DFT results

r2SCAN+rVV10 run on tetragonal AgCuHgSnSe4 [I-4] finished: bulk modulus = 57 GPa
HSE06 hybrid DFT run on monoclinic ordered MgSiAs0.5P1.5 [C2] finished: volume = 21.4 Å³/atom
r2SCAN meta-GGA run on chalcopyrite ZnSiAs2 [I-42d] finished: electronic permittivity by r2SCAN = 10.97 [measured: electronic permittivity 10.475 (along c)]
HSE06 hybrid DFT run on rhombohedral Bi3AsTe6 [R3m] finished: calculated band gap = 0.79 eV
r2SCAN+rVV10, against HSE06's band edges run on monoclinic ordered MgSnAs0.5P1.5 [C2], substitutional iron on the tin site (Fe_Sn) finished: defect's donor level, below the conduction-band bottom = 1.55 eV, defect's acceptor level, above the valence-band top = 0.37 eV, defect's deepest level, from the nearer band edge = 0.37 eV
r2SCAN meta-GGA run on SrAcIn [P63/mmc] finished: shear modulus = 21 GPa, Young's modulus = 51 GPa
the study of doping limits (r2SCAN+rVV10, against HSE06's band edges) run on PbSnS2 [Pmc21] finished: n-type doping limit below the conduction-band bottom = -0.02 eV, p-type doping limit above the valence-band top = -0.31 eV
r2SCAN meta-GGA run on InTaO3 [C2/m] finished: electron effective mass = 0.65 m_e
r2SCAN meta-GGA run on (10-10)-oriented hexagonal Zr5Ga4 surface [P63/mcm] finished: adsorption energy of H by r2SCAN = -1.26 eV
r2SCAN meta-GGA run on orthorhombic Cd2ZnSe2S [Cmc21] finished: magnetic moment = 0.00 μB/atom
HSE06 with spin-orbit coupling run on trigonal Bi4SiSe7 [P-3m1] finished: excess of the least direct gap over the band gap by HSE06 with spin-orbit coupling = 0.00 eV, narrowing of HSE06's band gap by spin-orbit coupling = 0.58 eV
r2SCAN meta-GGA run on cubic Hf3ZrBN3 [Pm-3m] finished: density = 11.53 g/cm³, energy above competing phases = 8 meV/atom, cohesive energy = 7.35 eV/atom, states at Fermi level = 0.26 per eV per atom
r2SCAN+rVV10 run on La2I2Br [R-3m] finished: shear modulus = 8 GPa, Young's modulus = 21 GPa
r2SCAN meta-GGA run on ZnSnNb2O8 [C2/c] finished: volume = 11.4 Å³/atom
r2SCAN meta-GGA run on trigonal Hf3NbFe8 [P3m1] finished: shear modulus = 93 GPa, Young's modulus = 232 GPa
r2SCAN+rVV10 run on zircon (ZrSiO4) finished: volume = 10.9 Å³/atom [measured: volume 10.94 Å³/atom (diffraction)]
r2SCAN+D4 run on AlSiTe3 [P-31m] finished: magnetic moment = 0.00 μB/atom
r2SCAN meta-GGA run on (11-28)-oriented hexagonal GdZnGe surface [P63/mmc] finished: work function = 3.80 eV
r2SCAN+rVV10 run on tetragonal BaZnAsF [P4/nmm] finished: formation energy = -2.14 eV/atom
r2SCAN meta-GGA run on Nb4O5 [P42/nmc], (101) surface finished: surface energy = 1.81 J/m2
r2SCAN meta-GGA run on cubic NiCr2Se4 [Fd-3m] finished: formation energy = -0.68 eV/atom
the study of doping limits (r2SCAN+rVV10, against HSE06's band edges) run on monoclinic CsCuPdS5 [P21/m] finished: p-type doping limit above the valence-band top = 0.20 eV, n-type doping limit below the conduction-band bottom = 0.78 eV
an optimally tuned hybrid (PBE-based) run on tetragonal AgCuZnSiTe4 [I-4] finished: tuned share of exact exchange at short range = 31.1 %, spread of the Wannier function that it's tuned on = 3.21 Å²
r2SCAN meta-GGA run on Sr24HoIr7O48 [P-1] finished: bulk modulus = 96 GPa